r²SCAN run on intermetallic YNiAl2 (Cmcm) finished: volume per atom = 17.7 Å³ per atom
r²SCAN run on C15 TiCo2 finished: volume per atom = 12.5 Å³ per atom [measured: volume 12.55 Å³/atom (diffraction)]
HSE run on LiCdFeF6 (lithium cadmium iron fluoride) (P-31c) finished: volume per atom = 12.3 Å³ per atom
r²SCAN run on Na2(BH4)F (R3m) finished: volume per atom = 9.7 Å³ per atom
r²SCAN run on intermetallic PrMg2Ni (Cmcm) finished: volume per atom = 21.9 Å³ per atom
r²SCAN run on intermetallic La12Co6Tl (Im-3) finished: volume per atom = 27.9 Å³ per atom
r²SCAN run on half-Heusler ZrIrAs (F-43m) finished: volume per atom = 19.1 Å³ per atom
r²SCAN run on indium manganite (MnInO3) (P63/mmc) finished: volume per atom = 11.5 Å³ per atom
r²SCAN run on Cu4ZrSe4 (copper zirconium selenide) (I-42m) finished: volume per atom = 20.8 Å³ per atom
r²SCAN run on CoIrO4 (cobalt iridium oxide) (Cmmm) finished: volume per atom = 9.6 Å³ per atom
r²SCAN run on SrGeN (P4/nmm) finished: volume per atom = 18.6 Å³ per atom
r²SCAN run on La11V4O26 (P-1) finished: volume per atom = 16.0 Å³ per atom
r²SCAN run on zinc blende cadmium(II) sulfide finished: volume per atom = 25.4 Å³ per atom [measured: volume 24.81 Å³/atom (diffraction)]
HSE06+D3 run on CrO(PO4) (P4/n) finished: volume per atom = 11.2 Å³ per atom
r²SCAN run on MnCoSi2 (manganese cobalt silicide) (P21) finished: volume per atom = 11.1 Å³ per atom
r²SCAN run on ScNi2 (Fd-3m) finished: volume per atom = 13.4 Å³ per atom [measured: volume 13.72 Å³/atom (diffraction)]
r²SCAN run on Na2Se (P63/mmc) finished: volume per atom = 22.6 Å³ per atom [measured: Na2Se (Fm-3m): volume 26.31 Å³/atom (diffraction)]
HSE run on wurtzite-derived magnesium germanium nitride finished: volume per atom = 11.7 Å³ per atom
r²SCAN run on Y2GaGe2 (yttrium gallium germanide) (Immm) finished: volume per atom = 21.5 Å³ per atom
r²SCAN run on breithauptite (NiSb) (P63/mmc) finished: volume per atom = 17.1 Å³ per atom [measured: volume 17.28 Å³/atom (diffraction)]
HSE run on Ca2VO3 (P-3m1) finished: volume per atom = 12.2 Å³ per atom
r²SCAN+rVV10 run on CaCdTe2 (calcium cadmium telluride) (I-42d) finished: volume per atom = 39.0 Å³ per atom
r²SCAN run on BaAl2O(BO3)2 (R32) finished: volume per atom = 14.9 Å³ per atom
r²SCAN run on rock-salt ScAs (Fm-3m) finished: volume per atom = 20.5 Å³ per atom [measured: volume 20.39 Å³/atom (diffraction)]